SevenNet-0 (machine-learned potential) gives tetragonal Co2CuS4Sc in P4/mmm (remark: doubtful: it relaxed to a cell whose proportions differ from the given one's by over 8%) an average volume per atom of 16.3 Å³ per atom.

PBE+D3(BJ) predicts that trigonal AuCl2I2Sb in P3m1 has an average volume per atom of 29.4 Å³ per atom.

PET-MAD-S 1.6 (machine-learned potential) predicts that cubic BrCs2F6S in Fm-3m (remark: without LO-TO splitting) has a highest phonon wavenumber at q = 0 (without LO–TO splitting) of 610 1/cm.

DFT-PBEsol gives a free-standing 2D crystal of Mo2STe3 (+4.8% biaxial strain in its plane) (remark: doubtful) an IP of 4.77 eV.

rev-vdW-DF2 gives hexagonal B3GaN3P in P-6m2 an average volume per atom of 13.6 Å³ per atom.

PBE0 gives tetragonal O9Pb3SnTi2 in P4/mmm a calculated lowest direct bandgap of 3.665 eV.

DFT-PBEsol predicts that orthorhombic AlNi in Pnma has a theoretical density of 5.954 g/cm3, an average nearest-neighbor distance ⟨d_NN⟩ of 2.440 Å, a lattice parameter a of 4.710 Å, a unit-cell parameter b of 4.099 Å, a c lattice constant of 4.951 Å and an average of the 6 shortest interatomic distances from the Al site of 2.493 Å. In experiments on AlNi (Pm-3m), the density is 5.86 g/cm³.

DFT-PBEsol predicts that a free-standing 2D crystal of S4SnV (-2% biaxial strain in its plane) has an electron work function of 5.79 eV.

HSE06@PBE predicts that spinel N4Si3 (+1.8% shear strain between [001] and [110]) has a calculated energy gap of 4.48 eV. Experiment gives unstrained N4Si3 (cubic spinel, Fd-3m) a band gap of 4.8 eV (powder, soft X-ray absorption and emission spectroscopy).

DFT (LDA) gives cubic CuO4S in F-43m an average volume per atom of 19.5 Å³ per atom. As measured, CuO4S (Pnma) has a volume of 11.27 Å³/atom (100 K, diffraction).

DFT-PBEsol predicts that orthorhombic CuO3Si in Imm2 has an average volume per atom of 8.6 Å³ per atom. Experiment gives CuO3Si (R-3) a volume of 15.50 Å³/atom (diffraction).

rigid-ion Morse (force field) predicts that rock-salt BaO in Fm-3m (at 4 GPa) has an average volume per atom of 19.6 Å³ per atom.